Formula	Symmetry	experimental value	Theory	Result
Li3In3RhO8	R-3m	-	r²SCAN	average on-site plus induced spin moment μs per Rh 1 μ_B
La8Zn2Ga	C2/m	-	r²SCAN	V/N 30.9 Å3/atom
YbAu	Pnma	YbAu (Pm-3m): volume = 22.62 Å³/atom (diffraction)	r²SCAN	V/N 24.0 Å3/atom
Ag9Hf	C2/m	-	r²SCAN	ΔHf 0.03 eV atom⁻¹
Li2U3V2O15	I41/amd	-	r²SCAN	average Li Bader charge 0.92 e; average U Bader charge 3.09 e; average V Bader charge 2.28 e; average O Bader charge -1.04 e
IrSiTb	Pnma	-	r²SCAN	elastic constant C11 261 GPa; elastic constant C12 83.2 GPa; elastic constant C13 127 GPa; elastic constant C22 257 GPa; elastic constant C23 125 GPa; elastic constant C33 178 GPa
KVO2(SeO4)·H2O	P2_1/c	-	r²SCAN	elastic constant C46 -6.8 GPa
Cs2O5Te2	Pbca	-	r²SCAN	hole effective mass along b 0.81 m0; m*h,∥c 0.86 m0; effective hole mass parallel to a 3.2 m0
NiCm6Si2S14	P3	-	r²SCAN	nearest-neighbour bond length d(Si–S) 2.09 angstrom; nearest-neighbour bond length d(Ni–S) 2.51 angstrom; nearest-neighbour distance d(Cm–S) 2.76 angstrom
I6RbU	C2/m	-	r2SCAN+rVV10	energy separation to the next valence band of the same spin 0.34 eV
IrNi6Zn3	P2_1/m	-	r²SCAN	number of electrons in occupied 3d states per Ni atom 8.9; occupied Ni 3d band center relative to the Fermi level -1.90 eV; number of electrons in occupied 5d states per Ir atom 8.0; occupied Ir 5d band center relative to the Fermi level -3.85 eV; number of electrons in occupied 3d states per Zn atom 10; occupied Zn 3d band center relative to the Fermi level -7.49 eV
As2Bi24O41	P222	-	r²SCAN	nearest-neighbour bond length d(As–O) 1.70 angstrom; nearest-neighbour bond length d(Bi–O) 2.08 angstrom
I8Na2Sn3	C2/m	-	r2SCAN+rVV10	number of electrons in occupied 5s states per Sn atom 2.0; barycentre of the filled part of the Sn 5s band referenced to the valence band edge Ev -5.35 eV; number of electrons in occupied 5p states per Sn atom 1.7; number of electrons in occupied 5p states per I atom 5.4; barycentre of the filled part of the I 5p band referenced to the valence band edge Ev -1.97 eV
CuP3Pd4Y2	P-4m2	-	r²SCAN	interband contribution to ε2 at 0.5 eV 56; interband contribution to ε2 at 0.75 eV 42; interband contribution to ε2 at 1 eV 28; interband contribution to ε2 at 1.25 eV 19; interband contribution to ε2 at 1.5 eV 17; interband contribution to ε2 at 2 eV 14
HfTiNi	Cmcm	-	r²SCAN	EFG tensor eigenvalue Vzz for Hf 8.13 ×10²¹ V/m²; EFG asymmetry (Hf) 0.19; Hf quadrupolar coupling constant CQ (absolute value) 662 MHz; highest-frequency Hf NQR line 141 MHz; EFG tensor eigenvalue Vzz for Ti 1.48 ×10²¹ V/m²; EFG asymmetry (Ti) 0.37
BaZnSn	P63/mmc	-	r²SCAN	number of electrons in occupied 5p states per Sn atom 4.2; occupied Sn 5p band center relative to the Fermi level -1.74 eV
Ac4AuS7	C2/m	-	r2SCAN+rVV10	N(EF) with SOC 0.03 per eV per atom
C12H8Cu3N14O6	P-1	-	r2SCAN+rVV10	number of electrons in occupied 2p states per N atom 3.1; barycentre of the filled part of the N 2p band referenced to the valence band edge Ev -5.55 eV; number of electrons in occupied 1s states per H atom 0.7; barycentre of the filled part of the H 1s band referenced to the valence band edge Ev -6.38 eV
AgCo2Sc3	P4/mmm	-	r²SCAN	Sc 3d projected DOS at the Fermi level (states/eV per Sc atom) 0.42; Co 3d projected DOS at the Fermi level (states/eV per Co atom) 0.15; Ag 4d projected DOS at the Fermi level (states/eV per Ag atom) 0.045
F6SrTi	R-3	-	r²SCAN	electron DOS effective mass 29 m0; effective DOS Nc (T = 300 K) 3.8e+21 per cm³; energy of the next conduction band above the lowest one 0.00 eV; mh 25 m0; density-of-states mass md* for holes 32 m0; effective density of states at the valence band edge at 300 K 4.5e+21 per cm³
AgFe4Hf5	P4/mmm	-	r²SCAN	ΔHf -0.10 eV atom⁻¹
KCuC2	P42/mmc	-	r2SCAN shifted to the HSE06 gap	ordinary-ray index of refraction at a wavelength of 589 nm 2.17; refractive index along the c axis at 589 nm 1.75
Hf12In3Al	P4/mmm	-	r²SCAN	EFG tensor eigenvalue Vzz for Al -0.33 ×10²¹ V/m²; EFG asymmetry (Al) 0.00; Al quadrupolar coupling constant CQ (absolute value) 1.17 MHz; highest-frequency Al NQR line 0.352 MHz
C13H13NO2S	P-1	-	r2SCAN+rVV10	average C Bader charge 0.22 e; average H Bader charge 0.05 e; average O Bader charge -1.19 e; average N Bader charge -1.32 e; average S Bader charge 0.15 e
BiSbTe3	R3m	-	r2SCAN+rVV10 shifted to the HSE06 gap	static index of refraction (electronic only) 5.49; high-frequency relative permittivity 30.1; n(589 nm) 6.97; long-wavelength birefringence 0.353; Δn at 589 nm 1.835; direct-transition absorption onset at α = 1 × 10⁴ cm⁻¹ 0.85 eV
Ba2PtSn3	Pmm2	-	r²SCAN	interband contribution to ε2 at 3 eV 9.8; interband contribution to ε2 at 5 eV 6.4
MnRu2	Cm	-	r²SCAN	total magnetic moment per atom 0.00 μB per atom
AlCl3·6H2O	R-3c	-	r2SCAN+rVV10	average atomic basin volume of aluminum from Bader analysis 3.1 Å³; average atomic basin volume of oxygen from Bader analysis 17.0 Å³; average atomic basin volume of hydrogen from Bader analysis 1.8 Å³; average atomic basin volume of chlorine from Bader analysis 34.6 Å³
PdRe3	P6_3/mmc	-	r²SCAN	density of electronic states at εF 0.35 per eV per atom
RbLiAc2O4	Cmcm	-	r²SCAN	electron DOS effective mass 0.46 m0; effective DOS Nc (T = 300 K) 7.8e+18 per cm³; energy of the next conduction band above the lowest one 0.37 eV; mh 3.0 m0; density-of-states mass md* for holes 6.2 m0; effective density of states at the valence band edge at 300 K 3.9e+20 per cm³
MoZr2	Fd-3m	-	r²SCAN	interband contribution to ε2 at 3 eV 19; interband contribution to ε2 at 5 eV 9.8
TlMnAuS2	Cmme	-	HSE	calculated Eg^dir 1.55 eV; calculated Eg (with SOC) 1.19 eV